Simulation summary

According to DFT-PBE, orthorhombic Ga2PAs in Pmn21 has a theoretical band gap of 0.76 eV. Experiment gives Ga2PAs (alloy, F-43m) a band gap of 2.0 eV (300 K).
According to DFT-PBEsol, a sheet of TaMoSe3S has a DOS near E_F (about ±0.4 eV) of 0.505 states/eV per atom and a mixing enthalpy ΔH_mix with respect to TaMoSe4 and TaMoS4 in the same 2D structure of -10.62 meV per atom.
According to DFT-PBEsol, the (110) facet of cubic MnPd2Li in Fm-3m (8.5 Å film) has a WF of 4.18 eV.
According to DFT (r2SCAN), the neutral iridium vacancy in cubic Ta2NbIr in Fm-3m (32-atom cell, from the pure elements) has a defect formation enthalpy ΔH_f of 5.16 eV.
According to optB88-vdW, antiperovskite Sc3InN in Pm-3m has a DOS near E_F (about ±0.4 eV) of 0.460 states/eV per atom.
According to DFT-PBE, a two-dimensional crystal of ZrTaSe4 has a cell parameter a of 3.630 Å, a unit-cell parameter b of 6.317 Å, a mean nearest-neighbour distance of 2.632 Å, a thickness d from the bottommost to the topmost atom of 3.278 Å and an average distance from Zr to its 6 nearest neighbors of 2.692 Å.
At the PET-OMAD-S+D3(BJ) (machine-learned potential) level, a two-dimensional crystal of P-copper tungsten sulfide (1 layer) shows a cleavage energy of 0.55 J/m2.
At the DFT (LDA) level, Sn substituting for Al (site 2 of 3) in GaAl3O6 in R3 (16.7% Sn) (remark: doubtful) shows a total spin moment per cell of 0.417 μ_B and a largest local magnetic moment (spin contribution) of 0.117 μ_B.
According to DFT-PBE, the (11-20) facet of rhombohedral SnSi3 in R3m (6.1 Å film, hydrogen-capped) has an electron affinity χ of 3.38 eV.
According to DFT-PBE, a neutral Sn vacancy in SnPtSSe3 in P3m1 (24-atom cell) has a DOS near E_F (about ±0.4 eV) of 0.467 states/eV per atom.
According to DFT (r2SCAN), the (11-20) facet of trigonal CaZn2AsSb in P3m1 (4.3 Å film) has a theoretical band gap of 1.79 eV.
According to revPBE, the (110) surface of B2 NiAl in Pm-3m (8.2 Å film) has a DOS near E_F (about ±0.2 eV) of 0.506 states/eV per atom.